Simulation summary

laitakarite (Bi4Se3) (R-3m), Sn substituting for Bi (next to 6 Se), 1 in 16 | PBE+D3(BJ) | ΔE_sub -0.17 eV
WNbSe2Te2 (P3m1), neutral W-on-Nb antisite, 24-atom cell | r²SCAN+rVV10 (remark: doubtful) | density of states N(E) averaged over approximately E_F ± 0.4 eV 0.302 states/eV per atom
MoReS4 (No. 6), 2D form, 1 ML | r²SCAN+D3(BJ)-ATM | E_vac − E_F 4.59 eV
Ni2Al5(11-20) surface (No. 166), 5.7 Å thin film | DFT-PBE (remark: doubtful: the k-mesh, or the interpolation on it, may be too coarse) | density of states N(E) averaged over approximately E_F ± 0.2 eV 0.624 states/eV per atom
wolframite indium tantalate | DFT-PBEsol | mass density 8.250 g/cm3 | nearest-neighbor distance averaged over all atoms 1.963 Å | lattice constant a 4.837 Å | lattice constant b 5.802 Å | c-axis length 5.161 Å | β angle of the conventional unit cell 91.27 ° [expt.: a = 4.826, b = 5.775, c = 5.155 Å (wolframite, powder XRD, on the paper's own axes)]
ordered In0.5Ga0.5Sb (No. 156), Ge atom occupying a Sb lattice site (Ge_Sb) (site 5 of 6), 1-in-18 replacement | DFT (LDA) | calculated energy gap between occupied and unoccupied states 0.000 eV
TaNb3N4O4 (No. 8) | MACE-MPA-0+D3(BJ) (machine-learned potential) | V/N 13.9 A^3/atom
Al2BN3, 2D form | revPBE+D3(BJ) (remark: doubtful: the cell and its end members may not have kept one structure) | mixing energy relative to isostructural BN and AlN sheets 102.9 meV/atom
alpha-germanium selenide (No. 62), 2D form, N = 3 layers | rev-vdW-DF2 | E_vac − E_CBM 3.84 eV [expt.: GeSe (Pnma): electron affinity = 4.27 eV (ionisation energy less the band gap)]
SnSb2Te4 (R-3m), sheet, 2 layers | r²SCAN+rVV10 | calculated direct band gap 0.477 eV
HfZrN2 (Pmmn), (100) surface, 9.4 Å film | DFT (r2SCAN) (remark: doubtful: it includes the strain energy of another functional's geometry) | specific surface energy 2.67 J m⁻²
WMo2Si6(001) surface (No. 21), 13.2 Å thin film | DFT-PBE | specific surface energy 1.93 J m⁻²